Relaxed structures from a DFT study of In on Ta's site in SrBi2Ta2O9 (Cmc21)

They can include metastable forms and reference structures, such as a clean host or a free molecule. Learned potentials proposed many of the starting structures, and made any amorphous part.

A periodic cell (Bi16InO72Sr8Ta15), relaxed in HSE06 with forces of up to 0.18 eV/Å left:
112
Lattice="0 0 -11.1166 0 11.1055 -5.5583 12.5713 -2.7764 0" pbc="T T T"
O 10.362 8.422 -15.571
O 1.674 8.386 -15.44
O 6.23 8.443 -15.08
O 12.532 3.923 -14.143
O 8.623 4.536 -14.115
Ta 2.079 6.946 -14.057
O 3.921 7.338 -14.117
Ta 10.493 4.172 -14.017
Sr 0.021 9.721 -14.008
Bi 5.011 9.512 -13.461
Bi 5.028 3.968 -13.379
Bi 7.51 6.759 -13.404
O 10.424 2.702 -12.786
O 2.07 5.484 -12.803
O 10.381 8.237 -12.769
O 10.852 5.51 -12.652
O 1.658 8.259 -12.656
O 6.289 2.644 -12.252
O 6.295 5.409 -12.288
O 6.222 8.187 -12.317
O 8.651 0.975 -11.387
O 12.529 1.688 -11.382
O 3.921 3.784 -11.381
O 12.551 7.207 -11.357
O 8.611 6.562 -11.283
O 3.907 9.193 -11.269
Ta 2.066 9.737 -11.296
Sr 0.026 1.402 -11.222
Ta 10.51 1.393 -11.239
Ta 2.077 4.177 -11.248
Sr 12.557 4.184 -11.24
Ta 10.467 6.945 -11.236
Bi 4.864 7.198 -10.661
Bi 7.542 -1.253 -10.631
Bi 5.068 1.575 -10.642
Bi 7.548 4.339 -10.648
O 2.244 0.061 -10.041
O 10.404 2.861 -9.997
O 2.098 5.67 -10.017
O 10.475 8.418 -9.991
O 10.867 0.067 -9.878
O 1.576 2.918 -9.947
O 10.86 5.618 -9.877
O 1.596 8.387 -9.877
O 6.28 0.073 -9.516
O 6.455 2.79 -9.489
O 6.261 8.343 -9.549
O 5.995 5.334 -9.38
O 12.465 -1.706 -8.575
O 8.628 -0.992 -8.567
O 4.104 2.352 -8.638
O 12.503 3.92 -8.62
O 8.631 4.581 -8.583
O 3.863 7.368 -8.584
Ta 10.534 -1.397 -8.451
Sr 12.552 1.42 -8.455
In 2.125 1.484 -8.484
Ta 10.484 4.195 -8.46
Ta 2.006 7.022 -8.495
Sr 12.568 7.004 -8.468
Bi 7.674 1.041 -7.886
Bi 5.329 3.84 -7.905
Bi 7.517 6.731 -7.853
Bi 5.002 9.493 -7.841
O 2.218 -0.133 -7.15
O 10.46 2.699 -7.212
O 1.919 5.571 -7.211
O 10.539 8.261 -7.233
O 10.885 -0.042 -7.091
O 10.895 5.507 -7.096
O 1.608 8.317 -7.123
O 1.528 2.83 -7.021
O 6.27 5.346 -6.771
O 6.314 -0.175 -6.748
O 6.401 2.591 -6.694
O 6.255 8.141 -6.741
O 3.942 3.988 -6.239
O 8.638 6.606 -5.914
O 3.907 9.262 -5.854
O 8.667 0.936 -5.78
Ta 2.079 4.177 -5.793
Sr 0.036 1.402 -5.666
Ta 10.493 1.391 -5.675
O 12.557 1.676 -5.669
Sr 0.009 6.948 -5.675
Ta 10.49 6.957 -5.688
O 12.558 7.221 -5.715
Ta 2.076 9.743 -5.676
Bi 7.533 -1.296 -5.104
Bi 5.105 1.473 -5.051
Bi 4.992 7.085 -5.08
Bi 7.584 4.282 -4.991
O 2.098 0.056 -4.407
O 10.39 2.876 -4.441
O 2.138 5.66 -4.446
O 10.884 0.063 -4.308
O 1.867 2.871 -4.335
O 10.833 5.623 -4.323
O 6.297 0.053 -4.003
O 6.284 2.878 -3.961
O 6.312 5.678 -3.979
O 0.027 1.205 -3.051
O 8.65 -1.023 -2.996
O 3.981 1.685 -2.981
Ta 10.506 -1.352 -2.909
Ta 2.116 1.412 -2.921
Sr 0.047 4.167 -2.925
Bi 7.583 1.143 -2.254
O 2.068 -0.065 -1.658
O 1.702 2.743 -1.564
O 10.897 -0.048 -1.54
O 6.29 -0.159 -1.178

A periodic cell (Bi16InO72Sr8Ta15, charge -1, net moment 1 μB), relaxed in HSE06:
112
Lattice="0 0 -11.1166 0 11.1055 -5.5583 12.5713 -2.7764 0" pbc="T T T"
O 10.373 8.42 -15.567
O 1.672 8.39 -15.414
O 6.235 8.474 -15.105
O 12.533 3.91 -14.12
O 8.639 4.57 -14.13
O 3.913 7.333 -14.119
Ta 10.492 4.171 -14.011
Ta 2.077 6.935 -14.034
Sr 0.033 9.717 -13.976
Bi 7.546 6.75 -13.458
Bi 5.041 3.958 -13.432
Bi 5.015 9.504 -13.432
O 10.417 2.683 -12.788
O 2.085 5.444 -12.811
O 10.397 8.226 -12.77
O 1.698 2.699 -12.635
O 10.87 5.487 -12.63
O 1.662 8.213 -12.615
O 6.277 2.629 -12.306
O 6.321 5.401 -12.349
O 6.253 8.168 -12.33
O 8.657 0.976 -11.363
O 12.535 1.675 -11.38
O 3.93 3.796 -11.344
O 8.64 6.555 -11.335
O 12.541 7.186 -11.329
O 3.932 9.265 -11.301
Ta 2.096 9.72 -11.274
Sr 0.031 1.385 -11.183
Ta 10.51 1.384 -11.23
Ta 2.086 4.162 -11.238
Sr 12.567 4.168 -11.203
Ta 10.493 6.937 -11.23
Bi 7.594 4.392 -10.683
Bi 5 7.133 -10.667
Bi 7.553 -1.204 -10.643
Bi 5.046 1.612 -10.625
O 2.191 0.075 -10.085
O 10.432 2.861 -9.996
O 2.095 5.675 -10.024
O 10.466 8.415 -9.989
O 10.879 0.07 -9.857
O 1.607 2.928 -9.902
O 10.868 5.609 -9.855
O 1.631 8.386 -9.844
O 6.303 5.674 -9.559
O 6.311 0.142 -9.539
O 6.343 2.946 -9.542
O 6.271 8.438 -9.545
O 12.463 -1.701 -8.567
O 8.637 -0.972 -8.568
O 12.531 3.891 -8.569
O 8.655 4.576 -8.574
O 3.903 7.332 -8.574
In 2.098 1.434 -8.469
O 4.122 2.024 -8.53
Ta 2.058 6.979 -8.478
Ta 10.521 -1.397 -8.443
Sr 12.569 1.396 -8.419
Ta 10.493 4.175 -8.446
Sr 0.003 9.738 -8.439
Bi 7.637 1.103 -7.874
Bi 5.142 3.834 -7.86
Bi 7.542 6.745 -7.931
Bi 5.018 9.502 -7.877
O 2.141 -0.212 -7.19
O 10.433 2.672 -7.215
O 2.039 5.499 -7.213
O 10.484 8.226 -7.228
O 10.881 -0.068 -7.067
O 10.897 5.479 -7.073
O 1.633 8.264 -7.094
O 1.553 2.799 -6.986
O 6.327 -0.174 -6.761
O 6.301 5.375 -6.808
O 6.251 8.144 -6.776
O 6.362 2.599 -6.704
O 3.94 3.827 -5.914
O 8.662 0.941 -5.786
O 8.649 6.534 -5.833
O 3.914 9.266 -5.83
Ta 10.502 1.386 -5.663
O 12.524 1.683 -5.697
Ta 2.082 4.14 -5.729
Sr 0.013 6.942 -5.651
Ta 10.482 6.94 -5.674
O 12.556 7.203 -5.749
Ta 2.08 9.721 -5.677
Sr 0.025 1.379 -5.646
Bi 7.566 -1.235 -5.105
Bi 5.086 1.521 -5.083
Bi 7.577 4.332 -5.064
Bi 5.003 7.132 -5.117
O 2.096 0.082 -4.435
O 10.387 2.874 -4.434
O 2.087 5.66 -4.441
O 10.885 0.058 -4.287
O 1.741 2.861 -4.278
O 10.872 5.62 -4.299
O 6.327 0.112 -4.001
O 6.278 2.907 -3.97
O 6.315 5.695 -4.01
O 8.66 -1.019 -3.003
O 0.008 1.152 -3.01
O 3.947 1.726 -3.002
Ta 10.505 -1.375 -2.89
Ta 2.099 1.392 -2.906
Sr 0.028 4.166 -2.884
Bi 7.569 1.169 -2.281
O 2.091 -0.118 -1.695
O 10.896 -0.076 -1.512
O 6.31 -0.168 -1.207

A periodic cell (Bi16InO72Sr8Ta15, charge -2), relaxed in HSE06 with forces of up to 0.16 eV/Å left:
112
Lattice="0 0 -11.1166 0 11.1055 -5.5583 12.5713 -2.7764 0" pbc="T T T"
O 10.393 8.422 -15.557
O 1.676 8.392 -15.412
O 6.25 8.474 -15.123
O 12.541 3.914 -14.108
O 8.651 4.602 -14.106
O 3.915 7.338 -14.11
Ta 10.483 4.182 -14.01
Ta 2.087 6.941 -14.03
Sr 0.044 9.725 -13.968
Bi 5.052 3.959 -13.457
Bi 7.56 6.733 -13.467
Bi 5.027 9.506 -13.453
O 10.422 2.692 -12.777
O 2.09 5.444 -12.808
O 10.402 8.235 -12.759
O 1.694 2.696 -12.626
O 10.889 5.495 -12.625
O 1.664 8.208 -12.601
O 6.294 2.655 -12.349
O 6.322 5.408 -12.343
O 6.259 8.175 -12.338
O 8.66 0.979 -11.363
O 12.538 1.678 -11.378
O 8.649 6.548 -11.352
O 3.932 3.804 -11.331
O 12.539 7.18 -11.308
O 3.937 9.284 -11.31
Ta 2.103 9.711 -11.264
Sr 0.04 1.386 -11.169
Ta 10.509 1.386 -11.231
Ta 2.095 4.163 -11.241
Sr -0.001 6.945 -11.201
Ta 10.493 6.935 -11.229
Bi 7.57 -1.19 -10.661
Bi 7.565 4.36 -10.697
Bi 5.038 7.133 -10.679
Bi 4.991 1.584 -10.562
O 2.151 0.069 -10.105
O 10.438 2.859 -9.987
O 2.092 5.676 -10.017
O 10.465 8.411 -9.98
O 10.89 0.073 -9.855
O 1.62 2.936 -9.896
O 10.867 5.602 -9.848
O 1.641 8.383 -9.832
O 6.317 0.131 -9.553
O 6.318 2.94 -9.569
O 6.345 5.707 -9.574
O 6.267 8.472 -9.555
O 12.463 -1.687 -8.554
O 8.643 -0.952 -8.582
O 12.54 3.884 -8.553
O 8.651 4.559 -8.552
O 3.913 7.327 -8.567
In 2.128 1.422 -8.462
O 4.153 1.863 -8.548
Ta 2.076 6.967 -8.473
Ta 10.514 -1.387 -8.439
Sr 0.011 4.16 -8.408
Ta 10.492 4.172 -8.444
Sr 0.003 9.729 -8.441
Bi 7.577 1.161 -7.89
Bi 5.02 3.889 -7.933
Bi 7.556 6.726 -7.903
Bi 5.042 9.532 -7.901
O 2.097 -0.235 -7.185
O 10.434 2.674 -7.209
O 2.078 5.488 -7.2
O 10.469 8.23 -7.219
O 10.879 -0.06 -7.057
O 10.894 5.48 -7.069
O 1.636 8.253 -7.09
O 1.575 2.801 -6.975
O 6.319 -0.152 -6.775
O 6.334 5.427 -6.75
O 6.252 8.164 -6.786
O 6.31 2.655 -6.746
O 8.649 0.97 -5.789
O 3.923 3.78 -5.784
O 8.665 6.538 -5.798
O 12.555 7.2 -5.764
O 3.924 9.289 -5.83
Sr 0.026 1.375 -5.657
Ta 10.497 1.391 -5.66
O 12.516 1.689 -5.704
Ta 2.089 4.134 -5.701
Ta 10.498 6.944 -5.668
Ta 2.091 9.71 -5.69
Sr 0.015 6.941 -5.645
Bi 7.538 4.362 -5.157
Bi 5.05 7.121 -5.155
Bi 7.559 -1.192 -5.112
Bi 5.059 1.576 -5.139
O 2.095 0.087 -4.437
O 10.396 2.876 -4.421
O 2.072 5.66 -4.429
O 10.886 0.058 -4.287
O 1.682 2.856 -4.262
O 10.893 5.622 -4.292
O 6.324 0.148 -4.011
O 6.26 2.927 -4.009
O 6.321 5.696 -4
O 12.57 -1.64 -2.998
O 8.664 -1.01 -3.018
O 3.927 1.754 -3.022
Ta 10.503 -1.376 -2.89
Ta 2.089 1.394 -2.909
Sr 0.018 4.18 -2.878
Bi 7.556 1.206 -2.31
O 2.095 -0.126 -1.706
O 10.901 -0.073 -1.51
O 6.346 -0.177 -1.242

A periodic cell (Bi16InO72Sr8Ta15, charge -1, net moment 1 μB), relaxed in HSE06:
112
Lattice="0 0 -11.1166 0 11.1055 -5.5583 12.5713 -2.7764 0" pbc="T T T"
O 10.623 8.415 -15.47
O 1.672 8.367 -15.417
O 6.22 8.482 -15.142
O 12.537 3.903 -14.116
O 8.654 4.603 -14.111
O 3.913 7.309 -14.123
Ta 10.488 4.183 -14.001
Ta 2.083 6.921 -14.034
Sr 0.056 9.691 -13.952
Bi 5.063 3.989 -13.464
Bi 7.558 6.755 -13.469
Bi 5.022 9.516 -13.458
O 10.435 2.694 -12.763
O 2.06 5.441 -12.792
O 10.435 8.251 -12.744
O 1.711 2.708 -12.633
O 10.892 5.491 -12.626
O 1.669 8.205 -12.612
O 6.306 2.668 -12.364
O 6.329 5.424 -12.339
O 6.259 8.19 -12.341
O 8.641 0.994 -11.393
O 8.654 6.571 -11.366
O 12.525 1.634 -11.325
O 3.949 3.833 -11.326
O 12.546 7.169 -11.314
O 3.941 9.274 -11.306
Ta 2.108 9.704 -11.263
Sr 0.041 1.401 -11.225
Ta 10.485 1.381 -11.23
Ta 2.108 4.152 -11.229
Sr 0.006 6.926 -11.2
Ta 10.501 6.934 -11.222
Bi 7.471 -1.21 -10.766
Bi 7.594 4.384 -10.698
Bi 5.042 7.135 -10.687
Bi 5.031 1.615 -10.599
O 2.035 0.04 -10.035
O 10.423 2.85 -9.973
O 2.078 5.661 -10.004
O 1.659 2.898 -9.893
O 10.865 5.593 -9.852
O 10.481 8.39 -9.949
O 10.816 0.037 -9.84
O 1.647 8.367 -9.837
O 6.305 0.128 -9.587
O 6.354 2.952 -9.582
O 6.37 5.73 -9.568
O 6.261 8.476 -9.547
O 3.922 7.319 -8.556
O 12.516 -1.623 -8.494
O 8.553 -1.058 -8.499
O 4.242 1.869 -8.54
O 12.531 3.903 -8.536
O 8.648 4.581 -8.546
Ta 2.081 6.966 -8.472
Ta 10.359 -1.366 -8.428
In 2.26 1.425 -8.448
Sr 0.004 4.174 -8.447
Ta 10.485 4.17 -8.444
Sr 0.014 9.726 -8.443
Bi 7.532 1.202 -7.891
Bi 5.048 3.925 -7.942
Bi 7.555 6.754 -7.907
Bi 5.005 9.527 -7.923
O 2.114 -0.221 -7.171
O 10.432 2.672 -7.209
O 2.059 5.471 -7.211
O 10.468 8.265 -7.17
O 10.921 -0.091 -7.092
O 10.862 5.492 -7.055
O 1.665 8.252 -7.087
O 1.525 2.758 -7.006
O 6.284 -0.127 -6.777
O 6.338 2.686 -6.751
O 6.256 8.216 -6.771
O 6.339 5.463 -6.743
O 8.661 0.947 -5.832
O 3.901 3.761 -5.842
O 3.922 9.318 -5.811
O 0.002 9.95 -5.82
Ta 10.499 1.397 -5.656
O 12.509 1.675 -5.72
Ta 2.066 4.116 -5.722
O 8.677 6.626 -5.725
Sr 0.022 6.935 -5.657
Ta 10.524 6.933 -5.665
Ta 2.081 9.711 -5.678
Sr 0.013 1.358 -5.608
Bi 5.023 7.119 -5.15
Bi 7.542 -1.183 -5.125
Bi 5.054 1.59 -5.137
Bi 7.546 4.388 -5.141
O 2.086 0.063 -4.413
O 10.384 2.854 -4.418
O 2.068 5.621 -4.433
O 10.878 0.045 -4.297
O 1.679 2.834 -4.282
O 10.911 5.607 -4.292
O 6.315 0.159 -4.017
O 6.268 2.945 -4.019
O 6.303 5.702 -3.99
O 8.654 -1.012 -3.018
O 0.002 1.145 -2.971
O 3.937 1.76 -3.039
Ta 10.489 -1.374 -2.881
Ta 2.102 1.393 -2.907
Sr 0.021 4.169 -2.869
Bi 7.558 1.226 -2.336
O 2.117 -0.101 -1.673
O 10.891 -0.058 -1.515
O 6.323 -0.162 -1.262

A periodic cell (Bi16InO72Sr8Ta15), relaxed in DD-RSH-CAM with forces of up to 0.11 eV/Å left:
112
Lattice="0 0 -11.1166 0 11.1055 -5.5583 12.5713 -2.7764 0" pbc="T T T"
O 10.391 8.397 -15.556
O 1.661 8.381 -15.454
O 6.188 8.502 -15.09
O 12.532 3.929 -14.156
O 8.649 4.535 -14.138
Ta 2.054 6.946 -14.058
O 3.89 7.343 -14.137
Ta 10.514 4.172 -14.024
Sr 0.02 9.731 -14.014
Bi 7.52 6.75 -13.373
Bi 5.008 9.493 -13.386
Bi 5.027 3.946 -13.335
O 10.455 2.726 -12.772
O 2.044 5.495 -12.799
O 10.418 8.264 -12.753
O 10.863 5.519 -12.672
O 1.646 8.259 -12.671
O 6.336 5.365 -12.316
O 6.19 8.123 -12.329
O 6.24 2.588 -12.247
O 8.677 0.979 -11.397
O 12.532 1.675 -11.395
O 3.9 3.797 -11.376
O 12.546 7.189 -11.359
Ta 2.058 4.177 -11.254
O 8.639 6.559 -11.312
O 3.888 9.208 -11.3
Ta 2.057 9.735 -11.297
Sr 0.027 1.393 -11.227
Ta 10.528 1.39 -11.244
Sr 12.558 4.178 -11.246
Ta 10.494 6.944 -11.244
Bi 7.536 -1.225 -10.583
Bi 5.052 1.609 -10.584
Bi 7.557 4.402 -10.596
Bi 4.895 7.17 -10.609
O 2.19 0.053 -10.05
O 10.447 2.837 -9.983
O 1.576 2.913 -9.96
O 2.064 5.657 -10.013
O 10.505 8.393 -9.976
O 10.883 0.055 -9.897
O 10.865 5.604 -9.896
O 1.596 8.38 -9.89
O 6.234 8.397 -9.553
O 6.325 0.157 -9.534
O 6.369 2.907 -9.478
O 6.093 5.468 -9.418
O 12.466 -1.692 -8.585
O 8.653 -0.98 -8.579
O 4.067 2.343 -8.621
O 12.509 3.931 -8.625
O 8.662 4.581 -8.594
O 3.844 7.359 -8.6
Ta 10.546 -1.393 -8.459
Sr 12.554 1.422 -8.471
In 2.088 1.476 -8.49
Ta 10.505 4.191 -8.463
Ta 1.993 7.016 -8.501
Sr 12.566 7 -8.476
Bi 7.682 1.029 -7.833
Bi 5.296 3.796 -7.844
Bi 7.509 6.72 -7.843
Bi 5.001 9.475 -7.806
O 2.161 -0.135 -7.153
O 10.494 2.718 -7.196
O 1.906 5.58 -7.209
O 10.555 8.279 -7.22
O 10.899 -0.032 -7.111
O 10.904 5.514 -7.116
O 1.603 8.318 -7.138
O 1.522 2.839 -7.034
O 6.371 -0.239 -6.757
O 6.288 5.28 -6.819
O 6.211 8.087 -6.758
O 6.354 2.517 -6.692
O 3.924 3.982 -6.239
O 8.657 6.581 -5.922
O 3.878 9.265 -5.863
O 8.699 0.933 -5.798
Ta 2.05 4.176 -5.794
Sr 0.038 1.392 -5.679
Ta 10.516 1.388 -5.679
O 12.562 1.671 -5.68
Sr 0.006 6.95 -5.686
Ta 10.498 6.952 -5.694
O 12.551 7.204 -5.737
Ta 2.053 9.739 -5.686
Bi 7.547 -1.284 -5.051
Bi 5.101 1.482 -4.989
Bi 4.983 7.118 -5.032
Bi 7.583 4.303 -4.943
O 2.071 0.049 -4.412
O 10.42 2.849 -4.425
O 1.848 2.863 -4.352
O 2.106 5.646 -4.442
O 10.902 0.05 -4.328
O 10.844 5.609 -4.343
O 6.339 0.095 -4.003
O 6.248 2.921 -3.953
O 6.346 5.726 -3.997
O 0.027 1.21 -3.058
O 8.682 -1.021 -3.022
O 3.953 1.681 -2.997
Ta 10.528 -1.354 -2.912
Ta 2.094 1.405 -2.926
Sr 0.049 4.169 -2.93
Bi 7.571 1.136 -2.203
O 2.041 -0.057 -1.663
O 10.906 -0.038 -1.558
O 1.7 2.745 -1.578
O 6.323 -0.21 -1.185

A periodic cell (Bi16InO72Sr8Ta15, charge -1, net moment 1 μB), relaxed in DD-RSH-CAM with forces of up to 0.13 eV/Å left:
112
Lattice="0 0 -11.1166 0 11.1055 -5.5583 12.5713 -2.7764 0" pbc="T T T"
O 10.405 8.388 -15.543
O 1.659 8.369 -15.44
O 6.203 8.518 -15.113
O 8.661 4.558 -14.158
O 12.532 3.922 -14.131
O 3.887 7.334 -14.14
Ta 10.511 4.172 -14.016
Ta 2.057 6.937 -14.041
Sr 0.035 9.724 -13.994
Bi 5.038 3.95 -13.382
Bi 7.549 6.736 -13.409
Bi 5.018 9.492 -13.382
O 10.452 2.716 -12.764
O 2.05 5.475 -12.791
O 10.878 5.507 -12.66
O 10.438 8.261 -12.747
O 1.651 8.235 -12.642
O 6.358 5.354 -12.364
O 6.234 2.578 -12.306
O 6.219 8.122 -12.341
O 8.682 0.985 -11.383
O 12.537 1.664 -11.39
O 3.904 3.803 -11.368
O 8.667 6.555 -11.364
O 12.539 7.168 -11.333
O 3.907 9.269 -11.329
Ta 2.076 9.719 -11.278
Sr 0.029 1.376 -11.201
Ta 10.528 1.383 -11.234
Ta 2.065 4.161 -11.245
Sr 12.569 4.165 -11.223
Ta 10.513 6.935 -11.235
Bi 7.559 -1.191 -10.59
Bi 5.056 1.629 -10.586
Bi 7.604 4.407 -10.629
Bi 5.003 7.147 -10.62
O 2.14 0.033 -10.054
O 10.468 2.832 -9.975
O 2.059 5.644 -10.003
O 10.496 8.383 -9.967
O 10.892 0.053 -9.884
O 1.603 2.909 -9.931
O 10.875 5.59 -9.881
O 1.622 8.365 -9.866
O 6.355 0.192 -9.553
O 6.363 5.744 -9.588
O 6.237 8.484 -9.551
O 6.297 3.002 -9.55
O 12.471 -1.686 -8.579
O 8.666 -0.966 -8.585
O 12.533 3.901 -8.579
O 8.681 4.576 -8.595
O 3.879 7.33 -8.597
In 2.077 1.435 -8.479
O 4.098 2.04 -8.53
Ta 2.041 6.979 -8.484
Sr 0.004 9.739 -8.456
Ta 10.54 -1.393 -8.447
Sr 0.005 4.177 -8.438
Ta 10.514 4.175 -8.45
Bi 7.541 6.74 -7.891
Bi 7.64 1.098 -7.823
Bi 5.117 3.803 -7.809
Bi 5.017 9.496 -7.829
O 2.093 -0.175 -7.153
O 10.469 2.701 -7.193
O 2.011 5.521 -7.195
O 10.516 8.257 -7.205
O 10.896 -0.05 -7.094
O 10.907 5.495 -7.1
O 1.625 8.277 -7.119
O 1.555 2.818 -7.007
O 6.369 -0.223 -6.772
O 6.323 5.328 -6.836
O 6.214 8.105 -6.784
O 6.32 2.548 -6.702
O 3.915 3.829 -5.909
O 8.673 6.531 -5.857
O 8.688 0.945 -5.803
O 12.552 7.187 -5.761
O 3.888 9.273 -5.846
Sr 0.034 1.374 -5.665
Ta 10.522 1.382 -5.667
O 12.526 1.673 -5.704
Ta 2.063 4.138 -5.731
Sr 0.013 6.937 -5.668
Ta 10.497 6.936 -5.678
Ta 2.058 9.716 -5.682
Bi 7.571 -1.229 -5.056
Bi 5 7.146 -5.068
Bi 5.079 1.53 -5.022
Bi 7.572 4.338 -5.012
O 2.061 0.049 -4.407
O 10.425 2.84 -4.411
O 2.05 5.635 -4.419
O 10.897 0.038 -4.314
O 1.722 2.839 -4.301
O 10.878 5.601 -4.325
O 6.363 0.149 -4.007
O 6.246 2.941 -3.967
O 6.349 5.737 -4.025
O 8.686 -1.018 -3.024
O 0.005 1.16 -3.02
O 3.919 1.719 -3.018
Ta 10.524 -1.375 -2.895
Ta 2.076 1.392 -2.91
Sr 0.028 4.171 -2.901
Bi 7.57 1.156 -2.233
O 2.051 -0.087 -1.669
O 10.904 -0.056 -1.539
O 1.685 2.718 -1.546
O 6.343 -0.205 -1.21

A periodic cell (Bi16InO72Sr8Ta15, charge -2), relaxed in DD-RSH-CAM with forces of up to 0.15 eV/Å left:
112
Lattice="0 0 -11.1166 0 11.1055 -5.5583 12.5713 -2.7764 0" pbc="T T T"
O 10.432 8.393 -15.535
O 1.663 8.371 -15.44
O 6.217 8.52 -15.128
O 12.54 3.925 -14.118
O 8.678 4.601 -14.126
O 3.887 7.333 -14.137
Ta 10.502 4.184 -14.015
Ta 2.064 6.94 -14.039
Sr 0.049 9.733 -13.987
Bi 5.051 3.947 -13.405
Bi 7.569 6.721 -13.418
Bi 5.025 9.49 -13.4
O 10.453 2.723 -12.755
O 2.051 5.475 -12.787
O 1.68 2.716 -12.655
O 10.898 5.514 -12.653
O 10.445 8.267 -12.738
O 1.654 8.231 -12.632
O 6.261 2.61 -12.352
O 6.359 5.366 -12.351
O 6.224 8.13 -12.344
O 8.683 0.99 -11.38
O 12.537 1.667 -11.388
O 3.904 3.811 -11.361
O 8.678 6.551 -11.376
O 12.539 7.163 -11.313
O 3.909 9.281 -11.335
Ta 2.082 9.712 -11.271
Sr 0.04 1.379 -11.189
Ta 10.528 1.385 -11.236
Ta 2.072 4.16 -11.247
Sr 0 6.941 -11.221
Ta 10.514 6.932 -11.234
Bi 7.572 -1.179 -10.606
Bi 7.573 4.375 -10.64
Bi 5.036 7.147 -10.626
Bi 4.997 1.594 -10.517
O 2.112 0.032 -10.068
O 10.471 2.831 -9.969
O 2.055 5.644 -9.998
O 10.497 8.379 -9.96
O 10.899 0.057 -9.883
O 1.615 2.912 -9.923
O 10.875 5.585 -9.873
O 1.628 8.362 -9.858
O 6.35 0.177 -9.556
O 6.282 2.982 -9.576
O 6.381 5.749 -9.579
O 6.23 8.519 -9.56
O 12.474 -1.67 -8.567
O 8.675 -0.956 -8.603
O 4.121 1.876 -8.562
O 12.54 3.893 -8.562
O 8.678 4.554 -8.576
O 3.884 7.325 -8.591
In 2.108 1.423 -8.472
Ta 2.055 6.968 -8.48
Sr 0.005 9.733 -8.457
Ta 10.539 -1.385 -8.443
Sr 0.014 4.165 -8.429
Ta 10.512 4.173 -8.449
Bi 5.005 3.872 -7.891
Bi 7.559 6.715 -7.85
Bi 7.585 1.151 -7.832
Bi 5.039 9.522 -7.844
O 2.057 -0.19 -7.152
O 10.467 2.704 -7.187
O 2.041 5.511 -7.185
O 10.504 8.26 -7.196
O 10.892 -0.043 -7.086
O 10.901 5.496 -7.097
O 1.628 8.27 -7.114
O 1.567 2.814 -7.004
O 6.353 -0.196 -6.782
O 6.271 2.61 -6.755
O 6.376 5.379 -6.756
O 6.221 8.125 -6.792
O 8.677 0.973 -5.809
O 3.894 3.779 -5.806
O 8.694 6.544 -5.819
O 12.556 7.186 -5.776
O 3.897 9.295 -5.845
Sr 0.031 1.369 -5.677
Ta 10.517 1.388 -5.665
O 12.516 1.678 -5.713
Ta 2.067 4.13 -5.711
Sr 0.013 6.934 -5.662
Ta 10.519 6.942 -5.671
Ta 2.071 9.71 -5.692
Bi 7.565 -1.182 -5.06
Bi 5.055 1.589 -5.08
Bi 7.541 4.372 -5.112
Bi 5.048 7.137 -5.102
O 2.06 0.054 -4.41
O 10.431 2.844 -4.399
O 2.037 5.632 -4.41
O 10.894 0.039 -4.315
O 1.67 2.835 -4.29
O 10.902 5.605 -4.318
O 6.36 0.19 -4.018
O 6.225 2.972 -4.017
O 6.359 5.74 -4.01
O 12.569 -1.63 -3.01
O 8.691 -1.019 -3.04
O 3.899 1.751 -3.04
Ta 10.523 -1.378 -2.896
Ta 2.07 1.395 -2.913
Sr 0.016 4.184 -2.896
Bi 7.554 1.195 -2.257
O 2.058 -0.091 -1.677
O 10.904 -0.055 -1.538
O 6.377 -0.213 -1.241
